First-principles data

La3Al15Zr5O37 (Cc), on the lattice of La3Al15Ti5O37
functional: HISS
remark: doubtful: the cells may differ in a second way, such as a distortion that only some of them made, so their differences needn't come from the stated change
calculated E_gap: 6.22 eV

NbAu₂ (Immm)
functional: PBEsol+DMFT
calculated E_gap: 0.00 eV

C₃₂H₂₂CuN₈O₄S₄ (P1)
functional: HSE06+D3(BJ)
calculated E_gap: 1.55 eV

BeZnTe2 (I-42d)
functional: PBEsol+SOC
calculated E_gap: 1.66 eV

Cu₂HgSnS₄ (I4̄2m), -4.5% uniaxial strain along [100]
functional: hybrid DFT (HSE06)
calculated E_gap: 0.75 eV
observed: unstrained Cu2HgSnS4 (I-42m): band gap = 0.83 eV (powder, UV/Vis/NIR diffuse reflectance)

SrGe₂I₆ (C2/m)
functional: hybrid DFT (HSE06)
calculated E_gap: 2.95 eV

YOBr (P4/nmm)
functional: HSE06+D3
calculated E_gap: 5.82 eV

Lu₆TeO₁₂ (R3̄)
functional: DD-RSH-CAM
calculated E_gap: 5.88 eV

Cd₅Zn₂Se₇ (R3m), +1.5% biaxial strain in the (0001) plane, other dimensions held
functional: DFT-PBEsol
calculated E_gap: 0.48 eV

K₆OSe₂ (P3̄m1), +4.5% shear strain between [1-100] and [0001]
functional: DFT-PBEsol
calculated E_gap: 1.66 eV

La₂MnFeO₆ (R3̄)
functional: DFT (r2SCAN)
calculated E_gap: 0.00 eV

S (P3₂21), at 1.5 GPa
functional: evGW0@r²SCAN
calculated E_gap: 3.73 eV
observed: S (native sulfur, Fddd) at ambient pressure: band gap = 2.6 eV (approximate)